First-principles data

Pd2La2O7 in Fd-3m by HSE => energy of formation -1.82 eV/atom
GaCuTeSe in I212121, Sb_Te center by r²SCAN+rVV10, against HSE06's band edges => defect's deepest level, from the nearer band edge 0.20 eV, dopant acceptor level above the valence-band top 0.20 eV
Ba2CdO3 in C2/c by r²SCAN => density 6.27 g/cm³, energy above competing phases 25 meV/atom, cohesive energy 4.54 eV/atom
BePr2Sb4 in P-4m2 by r²SCAN (remark: 4f moments left out) => net moment 0.00 μB/atom
Mn6Ga2C in P4/mmm by r²SCAN => elongation of the equilibrium shape 1.02, flatness of the equilibrium shape 1, share of the equilibrium shape on its main form of face 43 %, mean surface energy of the equilibrium shape 1.58 J/m², formation energy of a 5 nm particle 0.005 eV per atom, sphericity of the equilibrium shape 0.93
IrNiEr in Imma by r²SCAN => density 14.45 g/cm³, energy above competing phases -13 meV/atom, states at Fermi level 0.83 per eV per atom
Rh3Dy2Si5(010) surface in C2/c by r²SCAN => work function 4.07 eV
Fe5CoGe6 in P2/m, (101) surface by r²SCAN => surface energy 1.28 J/m2
Nb8Lu7SrC16 in P-1 by r²SCAN => density 9.13 g/cm³, energy above competing phases 104 meV/atom, cohesive energy 6.96 eV/atom, states at Fermi level 0.16 per eV per atom
K2Pd3S4 in Fddd by HSE => calculated least direct gap 2.26 eV, calculated band gap with spin-orbit coupling 2.18 eV
Al2GaFe5 in I4/mmm by r²SCAN => volume 12.5 Å³/atom
CaMoO4 in C2/m, (110) surface by r²SCAN => surface energy 0.27 J/m2
Mg5SeS4 in I4/mmm by r²SCANh => energy of formation -1.66 eV/atom
Sr4Pd3Ge in Pmm2 by r²SCAN => net moment 0.00 μB/atom
CuCd2GaTe4 in I-4, carriers: electrons by HSE => electron mass in HSE06, in the lightest direction 0.10 mₑ, electron mass in HSE06, in the heaviest direction 0.10 mₑ, assured density-of-states mass of the electrons in HSE06 0.09 mₑ, complexity factor of the electrons in HSE06 0.9, assured complexity factor of the electrons in HSE06 0.9, least vertical distance from the electrons' band to the next, near its edge, in HSE06 1.39 eV
FeTbSi in P4/nmm by r²SCAN+rVV10 => density 7.45 g/cm³, energy above competing phases 58 meV/atom, states at Fermi level 0.78 per eV per atom
NbSeS in Pnma by r²SCAN+rVV10 (remark: the magnetic order is undecided) => net moment 0.29 μB/atom
Ti3HfN2(100) surface in Amm2, slab: large by r²SCAN => adsorption energy of Cl by r2SCAN -3.514 eV
Ag2Sc7Te2 in Imm2 by r²SCAN+rVV10 => largest atomic moment 0.27 μB, magnetisation 0.11 T, size of the spin polarisation at Fermi level 15 %, lead of parallel spins over the best other order 9 meV per magnetic atom
Ti4Bi2NaKO12 in Amm2 by r²SCAN => volume 12.6 Å³/atom
ThNCl in R-3m by HSE => calculated band gap 3.03 eV; vs measured: ThNCl (P4/nmm): band gap = 3.79 eV (UV-vis diffuse reflectance)
Cr3Ta2Si in P63/mmc by r²SCAN => net moment 0.00 μB/atom
MnNa2O3 in C2/m, V_Mn⁰ center, Mn-rich by r²SCAN+U => defect formation energy 9.99 eV
NiErGe(010) surface in Pnma by RPA, on RPBE's structures => adsorption energy of CO in the RPA -1.33 eV